{"compound": "MnV2O4", "space_group": "Fd-3m", "experiment": "volume 11.04 Å³/atom (diffraction)", "method": "r2SCAN", "volume [Å^3/atom]": 11}
{"compound": "γ'-CMo", "method": "MACE-MPA-0 (machine-learned potential)", "volume [Å^3/atom]": 10}
{"compound": "MgO4Sn3", "space_group": "Amm2, No. 38", "method": "PET-MAD-S 1.6+D3(BJ) (machine-learned potential)", "volume [Å^3/atom]": 17}
{"compound": "Se8TiZr3", "space_group": "Amm2, No. 38", "method": "SevenNet-l3i5 (machine-learned potential)", "remark": "doubtful: it relaxed to a cell whose proportions differ from the given one's by over 8%", "volume [Å^3/atom]": 27}
{"compound": "AlAs2Ga2Sb", "space_group": "I-4m2, No. 119", "method": "TPSS", "volume [Å^3/atom]": 25}
{"compound": "TiSi2", "space_group": "Immm", "experiment": "TiSi2 (Fddd): volume 14.14 Å³/atom (diffraction)", "method": "RPBE", "volume [Å^3/atom]": 14}
{"compound": "I2InTl", "space_group": "P4/mmm, No. 123", "method": "MACE-MPA-0 (machine-learned potential)", "volume [Å^3/atom]": 39}
{"compound": "Co3In2Te2", "space_group": "R-3m, No. 166", "method": "PBEsol", "volume [Å^3/atom]": 18}
{"compound": "face-centered cubic Pd", "experiment": "volume 14.75 Å³/atom (diffraction)", "method": "PBEsol", "volume [Å^3/atom]": 15}
{"compound": "BiLi2NPb", "space_group": "P4mm, No. 99", "method": "MS2", "volume [Å^3/atom]": 19}
{"compound": "Mo4IrPt2Ag", "space_group": "Pmm2", "system": "+1.5% biaxial strain in the (001) plane", "method": "MACE-MPA-0 (machine-learned potential)", "volume [Å^3/atom]": 16}
{"compound": "C3NbTaW", "space_group": "P3m1, No. 156", "method": "r2SCAN", "volume [Å^3/atom]": 11}
{"compound": "ScNi2", "space_group": "Fd-3m", "experiment": "volume 13.72 Å³/atom (diffraction)", "method": "PBEsol", "volume [Å^3/atom]": 13}
{"compound": "O5Ti4", "space_group": "I4/m, No. 87", "method": "PW91", "volume [Å^3/atom]": 10}
{"compound": "La11Ni4Hg9", "space_group": "Cmmm", "method": "PBE", "volume [Å^3/atom]": 27}
{"compound": "Mg2ZnO3", "space_group": "P3m1", "method": "rigid-ion Morse (force field)", "volume [Å^3/atom]": 12}